Computed values

| crystal | symmetry | system | functional | remark | result | experimental value |
|---|---|---|---|---|---|---|
| HfTa5C6 | C2/m | Va_C^× (site 1 of 2), 36 atoms per supercell | HSE06 | - | density of states within about 0.4 eV of the Fermi energy 0.248 states/eV per atom | - |
| TiNiAg | I4mm | - | MACE-MPA-0 (machine-learned potential) | - | bulk elastic modulus 127 GPa | - |
| BaSb2B2O7 | R32 | Hf_Sb, 1 out of 8 | HSE06 | doubtful | calculated widest gap in the density of states around EF 3.173 eV; total magnetization of the cell 0.500 μ_B; highest spin magnetic moment among all atomic sites 0.036 μ_B | - |
| SrMnGe | P4/nmm | - | EV93 | - | density of states within about 0.2 eV of the Fermi energy 0.611 states/eV per atom; DOS spin polarization near EF -34.29 %; highest spin magnetic moment among all atomic sites 2.454 μ_B | ordered moment 3.29 μB (powder, for Mn, neutron diffraction) |
| VWRh4 | P2/m | - | PET-MAD-S 1.6 (machine-learned potential) | - | average volume per atom 14.0 Å³ per atom | - |
| Ti2MnRh2AuAlGa | I212121 | - | r2SCAN | - | average volume per atom 14.2 Å³ per atom | - |
| TaWMo2N4 | C2 | Ta_Mo^× (site 2 of 2), vs. pure elements, 24 atoms/cell | r2SCAN+SOC | doubtful: it includes the strain energy of another functional's geometry | E_f -1.92 eV | - |
| Ti5Ta3C4 | Cm | N_C (next to 2 Ta and 4 Ti), 1 out of 8 | HSE06 | - | density of states within about 0.4 eV of the Fermi energy 0.439 states/eV per atom | - |